Task: estimate the PBE+D3(BJ) result for a sheet of Bi3SbSe3Te3 (Pm) (2 layers).
Answer: ionization potential 5.11 eV

Q: What does r2SCAN meta-GGA give for a (001)-oriented slab of LuN (about 10 Å thick)?
A: The ionization potential is 3.44 eV.

Task: estimate the rSCAN result for the (0001) face of A-type Lu2O3 (17.2 Å film).
Answer: ionization potential 6.80 eV

Q: What does DFT (PBEsol) give for the (11-20) face of ClLi4P (R-3m, #166) (10.5 Å film)?
A: The ionization potential is 4.04 eV.

Task: estimate the r2SCAN+D3(BJ) result for a two-dimensional structure of hexagonal GaTe (P63/mmc, #194) (1 layer).
Answer: ionization potential 5.58 eV
Experiment gives GaTe (C2/m) an ionisation energy of 4.95 eV.

Q: What does HSE06@PBE give for a two-dimensional structure of HgPSe3 (C2/c, #15) (1 layer)?
A: The ionization potential is 6.18 eV.

Task: estimate the DFT (PBEsol) result for the (0001) face of α-Ga2O3 (6.7 Å film).
Answer: ionization potential 7.21 eV

Q: What does DFT-LDA give for a two-dimensional structure of MoSeTe (P3m1, #156) (2 layers)?
A: The ionization potential is 4.41 eV.

Q: What does DFT (PBEsol) give for the (010) face of Ba2LaO6Ta (C2/m, #12) (9.1 Å film)?
A: The ionization potential is 5.09 eV.

Task: estimate the rev-vdW-DF2 result for a sheet of 3R-WS2 (R3m) (2 layers) (remark: doubtful).
Answer: ionization potential 5.43 eV
When WS2 (R3m) is measured, the ionisation energy is 5.74 eV (film, 1 layer).

Task: estimate the DFT (PBEsol) result for the (010) face of AlInN3Sc (Imm2, #44) (6.7 Å film).
Answer: ionization potential 4.43 eV

Task: estimate the HSE06@PBE result for a two-dimensional structure of SeTeW (P63mc, #186) (3 layers) (remark: doubtful: the step to a band edge, which was taken from another method's bands, may not hold here).
Answer: ionization potential 5.47 eV

Q: What does PBE+D2 give for the (110) face of HLi4N (I41/a, #88) (6.8 Å film)?
A: The ionization potential is 3.35 eV.

Q: What does DFT (PBEsol) give for the (10-10) face of hexagonal GaInO3 (11.5 Å film)?
A: The ionization potential is 6.06 eV.

Task: estimate the rev-vdW-DF2 result for a sheet of α-SnSe (Pnma) (1 layer).
Answer: ionization potential 4.48 eV
In the lab, SnSe (orthorhombic (GeS-type, Pnma)) shows an ionisation energy of 4.92 eV ((100) face, XPS secondary cut-off).

Q: What does HSE03 give for the (11-20) face of BiLi2NbO6 (R-3, #148) (7.8 Å film)?
A: The ionization potential is 7.96 eV.

Task: estimate the r2SCAN meta-GGA result for the (100) face of β-NaFeO2-type GaLiS2 (16.4 Å film).
Answer: ionization potential 6.31 eV

Task: estimate the DFT (PBE) result for the (110) face of AlInN5Sc3 (I4mm, #107) (8.9 Å film).
Answer: ionization potential 3.82 eV

Task: estimate the DFT-LDA result for a (110) film of HgTe (about 12 Å thick).
Answer: ionization potential 4.96 eV

Task: estimate the HSE06 hybrid DFT result for a two-dimensional structure of Mo2S3Te.
Answer: ionization potential 5.86 eV

Task: estimate the DFT (PBEsol) result for the (11-20) surface of TlAlPAs (P3m1) (8.2 Å film).
Answer: ionization potential 5.18 eV

Task: estimate the HSE06 hybrid DFT result for a two-dimensional structure of PS5Se6W6 (middle pair) (remark: doubtful: a missing or small moment may come from starting with too little spin, or none).
Answer: ionization potential 5.47 eV

Q: What does LAK give for the (001) face of α-PbO2-type O2Sn (Pbcn, #60) (10.5 Å film)?
A: The ionization potential is 7.59 eV.
Experimentally, O2Sn (P42/mnm) has an ionisation energy of 8.6 eV.

Task: estimate the DFT (PBEsol) result for the (100) surface of θ-Al2O3 (C2/m) (17.4 Å film).
Answer: ionization potential 6.89 eV

Task: estimate the PBEsol+D3(BJ) result for the (110) face of AlSb (13.2 Å film).
Answer: ionization potential 4.84 eV
Experimentally, it has an ionisation energy of 5.15 eV (single crystal, (110) face, photoelectric threshold).

Q: What does HSE06 hybrid DFT give for a bismuth atom occupying a selenium lattice site in a sheet of Sb2SeTe2 (under +1.2% of biaxial strain in its plane, 1 in 7)?
A: The ionization potential is 5.14 eV.

Task: estimate the BLYP result for the (100) face of BiKMg (P4/nmm, #129) (7.3 Å film).
Answer: ionization potential 2.94 eV

Q: What does DFT (PBEsol) give for the (110) face of c-BN (5.1 Å film)?
A: The ionization potential is 6.53 eV.

Q: What does BLYP give for the (11-20) face of anti-CdCl2-type Cs2O (R-3m, #166) (10.3 Å film)?
A: The ionization potential is 1.10 eV.

Task: estimate the HSE06@PBE result for a two-dimensional structure of alpha-GeSe (Pnma, #62) (2 layers).
Answer: ionization potential 4.87 eV
In experiments on GeSe (orthorhombic layered, Pnma), the ionisation energy is 5.48 eV (XPS).

Task: estimate the DFT (PBEsol) result for the (100) face of Au4O3S3 (C2, #5) (8.6 Å film).
Answer: ionization potential 5.89 eV

Task: estimate the HSE06@PBE result for a two-dimensional structure of MoSSe (Cm, #8) (1 layer) (remark: doubtful).
Answer: ionization potential 5.48 eV